First-principles data

Zr4ZnGa in P4/mcc, neutral Zr-on-Zn antisite, 24-atom cell, from the pure elements
functional: DFT-r2SCAN
E_f: 1.1 eV

Ni3Co8Fe in P-31m, trigonal, (10-10) surface, 7.4 Å film
functional: PBEsol+DMFT
highest long-lived on-site d-electron moment in the paramagnetic (PM) phase: 1.976 Bohr magnetons
largest instantaneous d-shell magnetic moment: 2.462 Bohr magnetons

In2Pt8P in P4/mmm, tetragonal, neutral interstitial In (In(i)), 33-atom cell
functional: r2SCAN+SOC
near-Fermi-level density of states (DOS, window half-width ≈ 0.4 eV): 0.314 states/eV per atom

La6Al2O in Fm-3m, neutral La interstitial, 36-atom cell
functional: DFT-r2SCAN
near-Fermi-level density of states (DOS, window half-width ≈ 0.4 eV): 0.959 states/eV per atom

TiV2N in P4/nmm, (100) surface, 6.0 Å film
functional: DFT-r2SCAN
γ_surf: 2.9 J/m2

chromium silicon telluride in R-3, rhombohedral, sheet, 1 layer
functional: DFT (LDA)
E_vac − E_VBM: 5.2 eV

rock-salt gallium(III) phosphide in Fm-3m, cubic
functional: DFT-r2SCAN
unit cell dimension a: 5.115 Å
density: 4.997 g/cm3
mean nearest-neighbour distance: 2.558 Å
mean interatomic distance between gallium and its 6 nearest neighbouring atoms: 2.558 Å
expt.: GaP (cubic -43m, F-43m): density 4130 kg/m³

Ag4Al3 in Immm, neutral Ag vacancy (next to 7 Ag and 5 Al), 35-atom cell
functional: DFT-HSE06
near-Fermi-level density of states (DOS, window half-width ≈ 0.4 eV): 0.246 states/eV per atom

Fe3VTa2 in P63/mmc, hexagonal, neutral Ta vacancy defect (Va(Ta)), 36-atom cell, from the pure elements
functional: DFT-PBEsol
E_f: 3.6 eV

Au3Ba6SbAs2 in Immm, orthorhombic
functional: PBE0-1/3
aggregate shear-wave velocity V_S: 1.771 km s⁻¹
elastic-constant Debye temperature T_D: 182.5 K

ferrous fluoride, (001) film, about 10 Å thick
functional: DFT-r2SCAN
remark: not the ground state
magnetic moment per atom: 1.3 μ_B/atom

LiNbO3-type zinc metatitanate, substitutional W on the Ti site (WTi), 1 in 8
functional: DFT-r2SCAN
ΔE_sub: 4.9 eV

L21 SnCo2Mn
functional: optB88-vdW
near-Fermi-level density of states (DOS, window half-width ≈ 0.4 eV): 0.417 states/eV per atom
spin polarization around the Fermi energy: 51.58 %
max. atomic spin moment m_s: 3.101 Bohr magnetons
expt.: ordered moment 4 μB (L2_1, for Mn)

InV4C2As in P-6m2, hexagonal, (11-20) surface, 4.5 Å film
functional: DFT-r2SCAN
electron work function: 4.5 eV

Ba5Ta4O15 in P-3m1, Na substituting for Ta (3-fold site), 1 in 4
functional: DFT-r2SCAN
net spin magnetization integrated over the cell: 4 Bohr magnetons
max. atomic spin moment m_s: 1.072 Bohr magnetons

ordered Sn0.2Ge0.8S0.8Te0.2 in R3m, rhombohedral
functional: DFT-PBEsol
calculated band gap: 0.2 eV

Sc5GeS4 in I4/m, (001) surface, 10.4 Å film
functional: DFT-r2SCAN
mean nearest-neighbour distance: 2.557 Å
film thickness (nucleus to nucleus): 8.490 Å
shortest interatomic contact: 2.481 Å

MnHf3Sc3Se2 in P-62m, hexagonal
functional: r2SCAN+rVV10
calculated band gap: 0.0 eV

Mo4CrV4 in C2/m, monoclinic
functional: vdW-DF2
ΔH_f: -0.1 eV per atom

CoFeAs4 in P2/m, monoclinic, substitutional Ge on the As site (GeAs) (next to 1 As, 2 Co and 1 Fe), 1 in 16
functional: DFT-PBEsol
unit cell dimension a: 5.213 Å
lattice parameter b: 2.885 Å
cell parameter along the c axis: 5.890 Å
average of the 4 shortest interatomic distances from the doping site: 2.408 Å
volume change per atom: -0.305 %

Bi6Y5La in C2/m, monoclinic
functional: PET-OMAD-S (machine-learned potential)
G_H: 27.12 GPa
E_Hill: 69.57 GPa
ν_VRH: 0.283
isotropic aggregate V_P: 3.318 km s⁻¹
aggregate shear-wave velocity V_S: 1.826 km s⁻¹
elastic-constant Debye temperature T_D: 192.4 K

Ag2ClF2 in Fddd, orthorhombic, (001) surface, 7.1 Å film
functional: r2SCAN+D3(BJ)-ATM
near-Fermi-level density of states (DOS, window half-width ≈ 0.2 eV): 0.409 states/eV per atom

Hf5Si3 in P63/mcm, Rh substituting for Hf (15-fold site), 1 in 20
functional: DFT-PBEsol
ΔE_sub: 1.1 eV

La2Pd6Al in R-3m
functional: DFT-r2SCAN
unit cell dimension a: 5.826 Å
cell parameter along the c axis: 17.55 Å
density: 9.109 g/cm3
mean nearest-neighbour distance: 2.590 Å
shortest interatomic contact: 2.481 Å

TaTi3C3 in Cmcm, orthorhombic
functional: HSEsol
V/N: 11 Å³/atom

ordered Cd0.2Zn0.8O in I-4, tetragonal, (100) surface, 3.7 Å film
functional: HSE03
remark: doubtful: it includes the strain energy of another functional's geometry
γ_surf: 1.8 J/m2

FeMnTi2 in Fm-3m, cubic, neutral Fe antisite on the Mn site (FeMn), 32-atom cell
functional: DFT-r2SCAN
near-Fermi-level density of states (DOS, window half-width ≈ 0.4 eV): 0.655 states/eV per atom
spin polarization around the Fermi energy: -59.96 %
net spin magnetization integrated over the cell: 4.335 Bohr magnetons
max. atomic spin moment m_s: 1.014 Bohr magnetons

HfSi2C3 in P3m1, trigonal, substitutional Ta on the Si site (TaSi) (site 3 of 4), 1 in 16
functional: r2SCAN+rVV10
ΔE_sub: 1.5 eV

ZrIr6Al5 in Cmmm, (010) surface, 6.3 Å film
functional: DFT (LDA)
electron work function: 5.1 eV

vacancy-ordered double perovskite cesium hexabromotellurate in Fm-3m, cubic, neutral Br vacancy defect (VBr), 36-atom cell
functional: DFT-r2SCAN
calculated widest DOS gap near the Fermi level E_F: 0.858 eV
calculated E_LUMO − E_HOMO: 0.858 eV
expt.: undoped Cs2TeBr6 (Fm-3m): optical gap 1.9 eV (powder, absorption edge)

ZnAu4Ge in Fddd, orthorhombic
functional: DFT-PBEsol
V/N: 17 Å³/atom

ordered CuSe0.5Te0.5 in I-42d, tetragonal
functional: rSCAN
near-Fermi-level density of states (DOS, window half-width ≈ 0.4 eV): 0.703 states/eV per atom